Computed values

DFT (PBEsol) run on cubic NbTa3Na4O12 (space group Im-3m) finished: volume = 12.2 Å³/atom
r2SCAN meta-GGA run on orthorhombic Ru3WHf2Si3 (space group Amm2) finished: volume = 14.9 Å³/atom
SevenNet-0 (machine-learned potential) run on CoRh4 (space group I4/m) finished: volume = 13.6 Å³/atom
DFT (PBEsol) run on orthorhombic Fe5V (space group Cmmm) (remark: doubtful) finished: volume = 11.1 Å³/atom
DFT (PBEsol) run on NaCl-type PuSb finished: volume = 28.9 Å³/atom; vs experimental value: volume 30.39 Å³/atom (diffraction)
revTPSS run on tetragonal CaBeO2 (space group I-42d), biaxially strained by +1% in the (001) plane finished: volume = 10.3 Å³/atom
r2SCAN meta-GGA run on tetragonal SiGeO4 (space group I-4) finished: volume = 15.3 Å³/atom
r2SCAN meta-GGA run on orthorhombic NbMo3CN3 (space group Amm2) finished: volume = 10.4 Å³/atom
r2SCAN+rVV10 run on Ni2PdCuIn2 (space group P-6m2) finished: volume = 14.7 Å³/atom
r2SCAN meta-GGA run on RuCu3Al3 (space group R3m) finished: volume = 13.4 Å³/atom
vdW-DF-C09 run on orthorhombic Nb3SrBa2O9 (space group Cmmm) finished: volume = 13.5 Å³/atom
DFT (PBEsol) run on hexagonal HgAgCa2As2 (space group P-6m2) finished: volume = 22.5 Å³/atom
r2SCAN meta-GGA run on trigonal Eu2H3Cl (space group P-3m1) finished: volume = 15.8 Å³/atom
r2SCAN meta-GGA run on tetragonal PbGa4Zn3Sr2 (space group P-4m2), -0.8% axial strain in the [110] direction finished: volume = 21.8 Å³/atom
r2SCAN meta-GGA run on In3GaBN5 (space group R3m) finished: volume = 12.9 Å³/atom
r2SCAN meta-GGA run on orthorhombic Mg2AsN3 (space group Cmc21) finished: volume = 12.0 Å³/atom
r2SCAN meta-GGA run on CaBi2O6 (space group P-31m), -0.5% biaxial strain in the (10-10) plane finished: volume = 14.7 Å³/atom
r2SCAN meta-GGA run on monoclinic NaP3O8 (space group C2/m), -3% axial strain in the [001] direction finished: volume = 10.6 Å³/atom
HSE06 hybrid DFT run on In3Al2PSb4 (space group C2), -3% biaxial strain in the (001) plane finished: volume = 29.3 Å³/atom
CHGNet 0.3.0 (machine-learned potential) run on orthorhombic KRbC2O2 (space group Cmcm), +1.5% axial strain in the [010] direction finished: volume = 18.0 Å³/atom
DFT-LDA run on tetragonal Mg4S2SeTe (space group P-4m2) finished: volume = 25.6 Å³/atom
r2SCAN meta-GGA run on cubic SnPtCa (space group P213) finished: volume = 26.3 Å³/atom
GFN1-xTB (tight binding) run on trigonal Pt3SnS8 (space group P-3m1) (remark: doubtful: it relaxed to a cell whose proportions differ from the given one's by over 8%) finished: volume = 16.6 Å³/atom
MACE-MPA-0 (machine-learned potential) run on rhombohedral Ge2Si5C5Sn2 (space group R3m) finished: volume = 14.9 Å³/atom
r2SCAN meta-GGA run on monoclinic SnMnNa2O4 (space group P2/m), spins antiparallel between neighbouring (010) planes finished: volume = 11.8 Å³/atom
PET-OMat-S (machine-learned potential) run on tetragonal Au6Ba2SiGe (space group P4mm), under 4 GPa finished: volume = 22.5 Å³/atom
DFT (PBEsol) run on monoclinic Al2SrO4 (space group P21), biaxially strained by -0.5% in the (100) plane finished: volume = 13.6 Å³/atom; vs experimental value: unstrained Al2SrO4 (P21): volume 13.71 Å³/atom (diffraction)
rVV10 run on monoclinic Sn2H4O2SSe (space group Pc) finished: volume = 16.5 Å³/atom
LAK run on tetragonal CrIn2O6 (space group I-42m) finished: volume = 12.6 Å³/atom
PET-OMat-S (machine-learned potential) run on hexagonal SrBa2I6 (space group P-62m), +1.6% axial strain in the [11-20] direction finished: volume = 41.8 Å³/atom
DFT-LDA run on tetragonal ZnPd4Co (space group P4/mmm) finished: volume = 13.2 Å³/atom
HSE06 hybrid DFT run on Ag2PbSiO4 (space group I-4), at 8 GPa finished: volume = 13.5 Å³/atom